formula, space group, system, method, remark, result, lab value
cubic HfO2, Fm-3m, -, HSE06@PBE, -, calculated smallest direct gap 5.627 eV, "HfO2 (monoclinic, P21/c): smallest direct gap 5.61 eV (powder, 300 K, diffuse reflectance)"
ScB2N3, Cmcm, -, SevenNet-0 (machine-learned potential), doubtful: it includes the strain energy of another functional's geometry, formation energy -0.9 eV per atom, -
BiSn5Cu3Au3, P3m1, +0.8% (0001) biaxial strain, DFT-LDA, -, density of states within about 0.4 eV of the Fermi level 0.364 states/eV per atom, -
Na2TiO3, C2/c, -0.5% uniaxial strain along [001], DFT (PBEsol), -, "energy relative to the unstrained cell 0.148 meV/atom; uniaxial stress, positive in tension -0.858 GPa", -
1T-PdTe2, -, -2% (0001) biaxial strain, MACE-MPA-0 (machine-learned potential), -, lowest optical phonon at the zone centre (negative if imaginary) 71.52 cm⁻¹, -
CuSc2S3Se, P-6m2, "+1.5% [11-20] uniaxial strain, lateral dimensions fixed", PBE+D3(BJ), -, mean distance to the nearest neighbour 2.438 Å; shortest distance from S to its first shell of neighbours 2.180 Å; longest distance from S to its first shell of neighbours 2.477 Å, -
Ti3CN, R-3, -, PET-OMat-S (machine-learned potential), -, shear modulus (Hill average) 112.2 GPa; Young's modulus (Hill average) 282.0 GPa; elastic constant C11 334.3 GPa; elastic constant C12 132.6 GPa; elastic constant C13 109.0 GPa; elastic constant C33 367.6 GPa, -
Zn4CdTe5, I-4m2, -, mBJ, -, calculated smallest direct gap 2.307 eV, -
Ga2InN3, P3m1, +1.2% uniaxial deformation along [1-100], MACE-MPA-0 (machine-learned potential), -, "energy relative to the unstrained cell 1.092 meV/atom; uniaxial stress, positive in tension 2.225 GPa", -
perovskite BiSrO3, -, -, DFT (PBEsol), -, electron effective mass 0.38 electron masses, -
Pd2Au3In2Sn3, P2/m, -, PET-OMat-S (machine-learned potential), doubtful: it relaxed to a cell whose proportions differ from the given one's by over 8%, volume 22 Å³ per atom, -
MnCdS2, R3m, -, DFT (PBEsol), not the ground state, formation energy -0.6 eV per atom, -